According to r²SCAN, a (001) slab of sodium rhenate(VII) (NaReO4) (space group I41/a) (slab thickness = 5.8 Å) has a mean nearest-neighbor separation of 1.856 Å, a z_max − z_min of the slab's atomic positions of 4.900 Å and a minimum interatomic distance of 1.729 Å.
At the PBE+D3(BJ) level, a sheet of 6R-PbI2 (space group R-3m) (2 layers) shows a cleaving energy of 0.2 J/m².
According to r²SCAN, InGaAl2O6 (space group P1) has a cell length a of 3.046 Å, a lattice constant b of 5.926 Å, a lattice parameter c of 6.334 Å, a crystal density of 5.155 g/cm^3, a mean nearest-neighbor separation of 1.854 Å and an avg. distance from Ga to its 6 NNs of 1.999 Å.
According to SevenNet-l3i5+D3(BJ) (machine-learned potential), tetragonal SiS2 (space group I-42d) has a volume per atom of 21 A^3/atom. When SiS2 (I-42d) is measured, the volume is 21.34 Å³/atom (diffraction).
According to GGA-PBEsol, rutile zinc(II) fluoride has a cell length a of 4.718 Å, a lattice parameter c of 3.129 Å, a crystal density of 4.928 g/cm^3, a mean nearest-neighbor separation of 2.027 Å and a minimum interatomic distance of 2.027 Å. Measurements on it find a = 4.7, c = 3.13 Å (rutile) and a density of 4.95 g/cm³ (rutile, 296 K, X-ray density).
At the PBEsol+D3(BJ) level, a (111) slab of cubic dimagnesium stannide (slab thickness = 3.9 Å) shows an ionisation energy of 3.7 eV.
According to GGA-PBE, a (11-20) slab of O3-type sodium thiochromite (space group R-3m) (slab thickness = 5.3 Å) has a work function of 3.6 eV.
At the GGA-PBE level, a (11-20) slab of Sr2F3Cl (space group R3m) (slab thickness = 8.3 Å) shows a calculated direct band gap of 4.983 eV.